matlockite PbFCl, -3% biaxial strain in the (100) plane by r2SCAN (remark: without LO-TO splitting) => maximum zone-center phonon frequency (no LO-TO splitting) 303 1/cm
B2 LaZn, -2% biaxial strain in the (111) plane by PET-OMAD-S (machine-learned potential) (remark: without LO-TO splitting) => maximum zone-center phonon frequency (no LO-TO splitting) 133 1/cm
rhombohedral Bi1 In1 S3 (R3c, rhombohedral) by PBEsol (remark: without LO-TO splitting) => maximum zone-center phonon frequency (no LO-TO splitting) 302 1/cm
monoclinic ordered Sn₀.₁Si₀.₄Ge₀.₅ (Cm, monoclinic) by GFN1-xTB (tight binding) (remark: without LO-TO splitting) => maximum zone-center phonon frequency (no LO-TO splitting) 345 1/cm
monoclinic Cl8 Sn1 Zr1 (P2, monoclinic) by PBE+D3(BJ) (remark: without LO-TO splitting) => maximum zone-center phonon frequency (no LO-TO splitting) 390 1/cm
tetragonal Ba2 O6 Pb1 Ti1 (P4mm, tetragonal) by PBEsol (remark: without LO-TO splitting) => maximum zone-center phonon frequency (no LO-TO splitting) 708 1/cm
rhombohedral ordered Sn₀.₅Ge₀.₂₅Si₀.₂₅ (R3m, rhombohedral) by PET-MAD-S 1.6 (machine-learned potential) (remark: without LO-TO splitting) => maximum zone-center phonon frequency (no LO-TO splitting) 335 1/cm
L10 TiGa, +2.4% uniaxial strain along [001] by PBE (remark: without LO-TO splitting) => maximum zone-center phonon frequency (no LO-TO splitting) 247 1/cm
Nb1 Se2, 2D form, +0.5% uniaxial strain in its plane, at right angles to a shortest lattice vector by optB88-vdW (remark: without LO-TO splitting) => maximum zone-center phonon frequency (no LO-TO splitting) 282 1/cm
In1 Te1, 2D form, +1% biaxial strain in its plane by PW91 (remark: without LO-TO splitting) => maximum zone-center phonon frequency (no LO-TO splitting) 194 1/cm
tetragonal Nb1 P1 (I4₁md, tetragonal) by MACE-MPA-0 (machine-learned potential) (remark: without LO-TO splitting) => maximum zone-center phonon frequency (no LO-TO splitting) 280 1/cm; vs observed: highest zone-centre phonon 389.2 cm⁻¹ (non-centrosymmetric body-centred tetragonal (NbAs type), single crystal, 300 K, polarized micro-Raman)
PdNi (P-3m1) by PBE (remark: without LO-TO splitting) => maximum zone-center phonon frequency (no LO-TO splitting) 258 1/cm
SiGe7 (Amm2) by GFN1-xTB (tight binding) (remark: without LO-TO splitting) => maximum zone-center phonon frequency (no LO-TO splitting) 310 1/cm
CaGaSnH (P3m1) by PET-OMAD-S (machine-learned potential) (remark: without LO-TO splitting) => maximum zone-center phonon frequency (no LO-TO splitting) 1252 1/cm
cubic ordered V₃Al₀.₅In₀.₅ (Pm-3, cubic) by SevenNet-l3i5 (machine-learned potential) (remark: without LO-TO splitting) => maximum zone-center phonon frequency (no LO-TO splitting) 333 1/cm
cubic perovskite LaAlO₃ by optB86b-vdW (remark: without LO-TO splitting) => maximum zone-center phonon frequency (no LO-TO splitting) 671 1/cm
orthorhombic ordered W₀.₅Mo₀.₅ (Cmmm, orthorhombic), +3% biaxial strain in the (010) plane by EAM (force field) (remark: without LO-TO splitting) => maximum zone-center phonon frequency (no LO-TO splitting) 245 1/cm
cubic Li5 O1 Sb1 (F-43m, cubic), on the lattice of Li5BiO by PBEsol (remark: without LO-TO splitting) => maximum zone-center phonon frequency (no LO-TO splitting) 803 1/cm
trigonal Al2 O6 Sc1 Y1 (P-3m1, trigonal) by MACE-MPA-0 (machine-learned potential) (remark: without LO-TO splitting) => maximum zone-center phonon frequency (no LO-TO splitting) 790 1/cm
rocksalt ZrN (Fm-3m, cubic), -3% biaxial strain in the (001) plane by MACE-MPA-0 (machine-learned potential) (remark: without LO-TO splitting) => maximum zone-center phonon frequency (no LO-TO splitting) 486 1/cm
rhombohedral Na1 Nb1 S3 (R3c, rhombohedral) by MACE-MPA-0+D3(BJ) (machine-learned potential) (remark: without LO-TO splitting) => maximum zone-center phonon frequency (no LO-TO splitting) 445 1/cm
trigonal ordered WS₀.₅Se₀.₅Te (P3m1, trigonal), -3% biaxial strain in the (0001) plane by rev-vdW-DF2 (remark: without LO-TO splitting) => maximum zone-center phonon frequency (no LO-TO splitting) 395 1/cm
zincblende InP, +2% biaxial strain in the (001) plane, other dimensions held by PET-OMat-S (machine-learned potential) (remark: without LO-TO splitting) => maximum zone-center phonon frequency (no LO-TO splitting) 269 1/cm; vs observed: unstrained InP (zinc blende, F-43m): highest zone-centre phonon 305 cm⁻¹ (single crystal, 300 K, Raman scattering)
GeSe, sheet, +1.5% biaxial strain in its plane by PET-OMat-S (machine-learned potential) (remark: without LO-TO splitting) => maximum zone-center phonon frequency (no LO-TO splitting) 235 1/cm